When PdSeO4 [C2/c] (+1.2% shear strain between [100] and [010]) is calculated with DFT (PBE), the calculated smallest direct gap is 1.127 eV. We ran r2SCAN meta-GGA on Sb4S3Te3 [C2/m] (remark: doubtful: it includes the strain energy of another functional's geometry) and found that its formation energy is -0.1 eV/atom. Experiment gives FeS2 (Pnnm) a volume of 13.61 Å³/atom (diffraction). When marcasite FeS2 [Pnnm] is calculated with r2SCAN meta-GGA, the volume is 13 Å³/atom. We ran DFT (PBE) on Sr2RuNbO6 [P4/mmm] (+3% biaxial strain in the (001) plane, other dimensions held) and found that its density of states within about 0.2 eV of the Fermi level is 0.258 states/eV per atom, its largest spin moment on one atom is 0.998 μB, its energy relative to the unstrained cell is 26.66 meV/atom and its mean in-plane stress, positive in tension is 10.53 GPa. When a free-standing 2D crystal of Ga5InTe6 (ε_biax = -1.2% in plane) is calculated with PBE0@PBE, the electron affinity is 2.9 eV. When TiSiC2 [P3m1] (+1.5% equibiaxial strain in (0001), other strain components zero) is calculated with DFT (PBEsol), the mean distance to the nearest neighbour is 1.930 Å, the shortest distance from Si to its first shell of neighbours is 1.890 Å and the longest distance from Si to its first shell of neighbours is 1.960 Å. In the lab, Ni2Fe (alloy, Fm-3m) shows a saturation moment per atom of 1.444 μB (2 K, SQUID). When Ni2Fe [Cmmm] is calculated with DFT (PBEsol), the magnetic moment is 1.4 μB/atom. When SnSrO3 [R-3] (-2% uniaxial strain parallel to [0001]) is calculated with MACE-MPA-0 (machine-learned potential), the energy relative to the unstrained cell is 2.347 meV/atom and the uniaxial stress, positive in tension is -2.458 GPa. When BiTl2Rb [Fm-3m] (+1.6% (001) biaxial strain) is calculated with DFT (PBE), the density is 8.103 g/cm³, the mean distance to the nearest neighbour is 3.605 Å, the shortest distance from Bi to its first shell of neighbours is 3.605 Å, the longest distance from Bi to its first shell of neighbours is 3.605 Å and the strain normal to the (001) plane is -2.056 %. We ran PET-OMAD-S (machine-learned potential) on CuAu-ordered Ga2PAs [P-4m2] (+0.5% (001) biaxial strain) and found that its energy relative to the unstrained cell is 0.362 meV/atom and its mean in-plane stress, positive in tension is 0.542 GPa. We ran HSEsol on TaScO4 [P-4m2] and found that its calculated smallest direct gap is 4.214 eV. We ran DFT (PBE) on MnBO3 [R-3c] and found that its density of states within about 0.2 eV of the Fermi level is 0.256 states/eV per atom, its spin polarisation near the Fermi level is 100 % and its largest spin moment on one atom is 3.775 μB.